Task: estimate the BEEF-vdW result for Bi4Au3O12 (Im-3) (compare: mixture).
Answer: DFT formation energy E_form (BEEF-vdW) -0.681 eV/atom, BEEF-vdW ensemble standard deviation of the formation energy 0.180 eV/atom, spread in the energy relative to the mixture of competing phases 18 meV per atom and ensemble fraction with E < E(competing-phase mixture) 5 %

Q: What does r²SCAN give for KBaAlH6 (F-43m)?
A: The magnetization M is 0.00 μ_B/atom.

Q: What does r²SCAN give for CoPt3 (Pm-3m)?
A: The average volume per atom is 14.5 Å3/atom.
In the lab, it shows a volume of 14.06 Å³/atom (diffraction).

Q: What does r²SCAN, quasi-harmonic to first order give for scheelite zirconium germanate?
A: The thermal expansion coefficient along the c axis at room temperature calculated with r2SCAN is 7.4 ppm/°C.

Task: estimate the r²SCANh result for MgCrF6 (R-3).
Answer: calculated band gap E_g 2.15 eV

Task: estimate the r²SCAN+rVV10 result for anti-Ruddlesden-Popper Sr4P2O (I4/mmm).
Answer: magnetization M 0.00 μ_B/atom

Q: What does PBEsol+DMFT at 600 K with a fixed double counting, paramagnetic give for Ti2AsH (Cmcm)?
A: The PM-state E_gap (DMFT) is 0.0 eV, the DMFT mass renormalization is 1.22, the Sommerfeld coefficient γ per formula unit from DMFT is 3.7 mJ/(mol K²), the largest instantaneous local magnetic moment along one axis from DMFT is 1.65 μ_B and the max. long-lived local moment m_z (DMFT, PM phase) is 0.12 μ_B.

Q: What does PBEsol give for WC-type VN (P-6m2)?
A: The formation energy per atom is -1.38 eV/atom.
Measurements on VN (Fm-3m) find a formation enthalpy of -52 kcal/mol (298 K).

Q: What does the RPA on the volume (on r²SCAN's orbitals) give for LaCu4Al (Cmmm)?
A: The RPA equilibrium volume is 16.42 Å3/atom.

Task: estimate the r²SCAN+rVV10 result for RbHgBi (P63/mmc).
Answer: magnetization M 0.00 μ_B/atom

Task: estimate the r²SCAN result for FeAl6Sn2 (P-62m).
Answer: calculated density 4.58 g/cc, decomposition energy ΔE_d (compound minus competing phases) 139 meV per atom, crystal binding energy relative to isolated atoms 3.60 eV/atom and DOS at E_F 0.22 per eV per atom

Q: What does r²SCAN give for Lu2BeSi (P21/m) (spin-paired calculation)?
A: The average volume per atom is 19.6 Å3/atom.